Computed values

Sc3InO6 (space group #146) was studied in DFT-PBE, where its lattice constant a equals 5.418 Å and its lattice constant c equals 14.51 Å.

Phosphorus replacing sulfur (site 2 of 3) in Cd4Zn2S3Se3 (space group #156) (1 out of 9) was studied in DFT-PBEsol, where its substitution energy equals 2.27 eV.

The (010) surface of SnGeSi (space group Cm) (8.4 Å film, hydrogen-capped) was studied in DFT-PBEsol, where its calculated smallest direct gap equals 1.311 eV.

The (0001) surface of Pt2Si3 (space group P63/mmc) (6.0 Å film) was studied in DFT-PBE, where its work function equals 4.20 eV.

Within DFT-PBEsol, a neutral antimony antisite on the aluminum site in ordered Ga0.5Al0.5P0.5Sb0.5 (space group #160) (28-atom host supercell) is found to have a density of states within about 0.4 eV of the Fermi level of 0.124 states/eV per atom.

Within DFT-PBE, a neutral interstitial carbon atom in ordered NiGe0.25Si0.75 (space group #6) (32-atom host supercell) is found to have a largest shift of a host atom of 0.228 Å.

Within DFT-PBEsol, the (010) surface of Ta2NbTe6 (space group #12) (5.4 Å thick) is found to have a density of states within about 0.2 eV of the Fermi level of 0.658 states/eV per atom.

Within PET-OMAD-S (machine-learned potential), ZrPtSi (space group F-43m) is found to have a volume of 18.7 Å³ per atom. In the lab, ZrPtSi (Pnma) shows a volume of 16.17 Å³/atom (295 K, diffraction).